Compound  Symmetry  Case  experiment  Functional  Cell volume per atom [Å³/atom]
Mn4O3S3  R32  -1.5% biaxial strain in the (0001) plane  -  DFT-PBE  13
KMgSb  P4/nmm  -  volume = 31.65 Å³/atom (diffraction)  r2SCAN+D4  32